Compound	Space group	Case	Method	Remark	Vacuum work function [eV]	experiment
Al₃Ti(1 0 1) surface	I4/mmm	outer planes as cut: Al/Al/Ti/Al at depths of 0.0/0.9/1.8/2.6 Å, axes: 3.8 × 3.8 × 8.6 Å	RPBE//rev-vdW-DF2	not checked against measurements	3.91	-
clean RuO₂(110) surface	-	-	r²SCAN on r²SCAN+rVV10 geometries	-	5.72	-
Al	Fm3̄m	(5 -1 1) surface, vicinal to (100), no surface reconstruction	PBEsol	not checked against measurements	4.25	-
RuAl	Pm-3m	(6 -1 1) surface, unreconstructed, vicinal to Al-ended (100), second lowest-energy edge termination in PBEsol at midway chemical potentials, whose least coordinated atom is Al with 4 neighbours, with 1 more Al atom per period than the crystal and its terraces would have	RPBE on rescaled PBEsol geometries	not checked against measurements	3.58	-
MoSi2	I4/mmm	(211) surface, outer planes as cut: Mo/Si/Si/Mo at depths of 0.0/0.5/0.9/1.4 Å, axes: 3.2 × 3.2 × 7.9 Å	optB88-vdW//rev-vdW-DF2	not checked against measurements	4.00	MoSi2 (I4/mmm): work function 4.73 eV
N-covered Co(0001) surface at θ = 0.25 ML	-	-	r²SCAN+rVV10	the added element's arrangement is assumed	5.61	-
IrSi(1 0 2) surface	Pnma	outer planes as cut: Si/Ir/Si/Si at depths of 0.0/0.3/0.4/0.7 Å, axes: 5.6 × 3.3 × 6.3 Å	optB88-vdW//rev-vdW-DF2	not checked against measurements	4.97	IrSi (Pnma): work function 5.08 eV (photoemission in UHV)
Pt₂Si(2 1 1) surface	I4/mmm	outer planes as cut: Pt/Pt/Si/Pt at depths of 0.0/0.8/1.3/1.7 Å, axes: 4.0 × 4.0 × 6.0 Å	r²SCAN+rVV10//rev-vdW-DF2	not checked against measurements	5.35	Pt2Si (I4/mmm): work function 5.6 eV